Simulation summary

[PET-OMat-S (machine-learned potential)] In2Ga2ZnCuO8 [Pm], -1% uniaxial strain along [010]: average volume per atom = 12.1 Å3/atom
[vdW-DF] Zr₄B₂SbS [P6̄m2, no. 187]: average volume per atom = 18.5 Å3/atom
[DFT-PBEsol] PdAuAg₂Sn₆ [P2, no. 3]: average volume per atom = 22.7 Å3/atom
[DFT-HSE06] W₂PtCo₂Si₄ [P3m1, no. 156]: average volume per atom = 14.4 Å3/atom
[HSE06+D3] CuGaSe₂ [Ibam, no. 72]: average volume per atom = 22.1 Å3/atom; vs experiment: CuGaSe2 (I-42d): volume = 21.76 Å³/atom (293 K, diffraction)
[Stillinger-Weber (force field)] Cd5Zn2Te7 [R3m]: average volume per atom = 32.2 Å3/atom
[DFT-HSE06] RuCuAl₂ [P4/mmm, no. 123]: average volume per atom = 13.2 Å3/atom
[DFT-PBEsol] As₂Te₃ [R3̄c, no. 167]: average volume per atom = 29.2 Å3/atom; vs experiment: As2Te3 (C2/m): volume = 28.47 Å³/atom (diffraction)
[PET-OMAD-S (machine-learned potential)] Ca6MoWO12 [R-3], +2% uniaxial strain along [11-20]: average volume per atom = 13.7 Å3/atom
[DFT-r2SCAN] In2Sb7 [P-31m]: average volume per atom = 32.1 Å3/atom
[DFT-r2SCAN] Pb2SnZnTe4 [P4/mmm], at 6 GPa: average volume per atom = 28.5 Å3/atom
[DFT-HSE06] MgAgAs-type TiPtGe, +0.75% uniaxial strain parallel to [110]: average volume per atom = 17.4 Å3/atom